According to LDA, Ni₃Li in Pm3̄m has a magnetic moment per atom of 0.00 μB per atom.
According to HSE06+D3(BJ), SnVS₃Se in Pm has a magnetic moment per atom of 0.17 μB per atom.
At the TASK level, Co₂GeS₄ in I4̄2m shows a magnetic moment per atom of 0.00 μB per atom.
At the WC level, Mn₂CdNAs in Cmcm shows a magnetic moment per atom of 0.00 μB per atom.
According to HSE06+D3(BJ), V₂HfSnS₈ in P2/m (remark: doubtful: the cell isn't fully relaxed) has a magnetic moment per atom of 0.17 μB per atom.
At the LDA level, WCoF₆ in R3̄ shows a magnetic moment per atom of 0.12 μB per atom.
At the BLYP level, NiCrSe₂ in P3̄1m (on the lattice of TiCrSe2) (remark: doubtful) shows a magnetic moment per atom of 0.77 μB per atom.
At the LDA level, MnFe₇ in Im3̄m shows a magnetic moment per atom of 1.80 μB per atom.
At the AM05+SOC level, LaMn2Si2 in I4/mmm shows a magnetic moment per atom of 0.74 μB per atom. Experimentally, it has a net moment of 0.688 μB/atom (give or take 0.08, the ferromagnetic component of a canted order, at 3 K, by neutron diffraction, on a powder).
At the r²SCAN level, BiNiIn in F4̄3m (on the lattice of InNiSb) shows a magnetic moment per atom of 0.00 μB per atom.
According to WC, AlPtCoMn in F4̄3m has a magnetic moment per atom of 1.25 μB per atom.
At the BLYP+SOC level, L12 TiCo3 in Pm-3m (+2.4% biaxial strain in the (110) plane) shows a magnetic moment per atom of 0.68 μB per atom.
According to vdW-DF-cx+SOC, RhCuMnHf in F4̄3m has a magnetic moment per atom of 1.02 μB per atom.
At the PBEsol level, Y2Co2Cu in Immm (on the lattice of Y2Ir2Cu) shows a magnetic moment per atom of 0.08 μB per atom.
At the LDA (VWN) level, TiYF₆ in Fm3̄m shows a magnetic moment per atom of 0.12 μB per atom.
According to PBEsol, NiPtFe in I4mm (+0.8% biaxial strain in the (110) plane) has a magnetic moment per atom of 1.24 μB per atom.
According to PBEsol, Au₂Ti in I4/mmm has a magnetic moment per atom of 0.09 μB per atom.
According to HSE06, CoSrO₂ in P3₁21 has a magnetic moment per atom of 0.75 μB per atom.
At the TM level, CuGd₃O₆ in P1̄ shows a magnetic moment per atom of 2.10 μB per atom.
At the HSE06 level, PbMnAg₂S₄ in I4̄2m (remark: doubtful: it relaxed to a cell whose proportions differ from the given one's by over 8%) shows a magnetic moment per atom of 0.62 μB per atom.
According to PBEsol, NiMg₂O₃ in Immm (-1% uniaxial strain along [100]) has a magnetic moment per atom of 0.00 μB per atom.
According to rVV10, ReSeTe in P3m1 (on the lattice of CrSeTe) has a magnetic moment per atom of 0.34 μB per atom.
At the rVV10 level, RuNO₂F₆ in Cmmm (at 6 GPa) (remark: doubtful: it relaxed to a cell whose proportions differ from the given one's by over 8%) shows a magnetic moment per atom of 0.30 μB per atom.
At the LDA+U level, ScMnCo4 in F-43m shows a magnetic moment per atom of 1.18 μB per atom.
At the HSE06 level, pyrophanite (MnTiO₃) (remark: not the ground state) shows a magnetic moment per atom of 1.00 μB per atom.
At the PBEsol+U level, EuAg2Zn2 in I4/mmm shows a magnetic moment per atom of 1.45 μB per atom.
According to optB88-vdW, CrC in Fm-3m (+0.8% biaxial strain in the (110) plane) has a magnetic moment per atom of 0.73 μB per atom.
At the r²SCAN level, MnGaO3 in P63/mmc shows a magnetic moment per atom of 0.80 μB per atom.
At the PBEsol+SOC level, CrBr₂Cl in P1 shows a magnetic moment per atom of 0.75 μB per atom.
According to PBEsol, NiPrSi in P4/nmm has a magnetic moment per atom of 0.79 μB per atom.
At the N12 level, CoPdNiCs₂S₄ in C2/m shows a magnetic moment per atom of 0.11 μB per atom.
According to WC, LiMgPdSn-type AlNiCoMn has a magnetic moment per atom of 1.17 μB per atom. Measurements on AlNiCoMn (alloy, Pm-3m) find a saturation moment per atom of 1.17 μB (0 K, VSM at 1.5 T).